crystal  space group  system  theory  mean atomic volume [Å^3/atom]  experiment
MgCd2Zn3S6  P3m1, no. 156  +2% isotropic strain within the (11-20) plane  DFT-HSE06  22.7  -
InCoSb  F-43m  -  SevenNet-0 (machine-learned potential)  20.0  -
Ge2Sb2Se5  Cm, no. 8  -  SevenNet-l3i5 (machine-learned potential)  27.3  -
GeSi13  Cm, no. 8  at 1 gigapascals  DFT-r2SCAN  20.1  -
Ga3AlP2As2  Fmm2, no. 42  -  DFT-r2SCAN  21.5  -
Cu2MnSiS3Se  Cm, no. 8  -  DFT-HSE06  19.5  -
CoMn  P3m1  -1.2% biaxial strain in the (10-10) plane  DFT-PBEsol  10.0  -
Sc2TaFe2  Cmmm, no. 65  -  DFT-HSE06  17.3  -
Ni3N  P6322  +2% biaxial strain in the (10-10) plane  DFT-r2SCAN  9.8  -
Cd2Hg6S5Se3  P3m1, no. 156  -  DFT-r2SCAN  27.3  -
Sc4AgCu2Zn  R-3m, no. 166  -  DFT-r2SCAN  18.1  -
NiAs-type IrSn  -  -  PET-OMAD-S (machine-learned potential)  19.2  volume 19.05 Å³/atom (diffraction)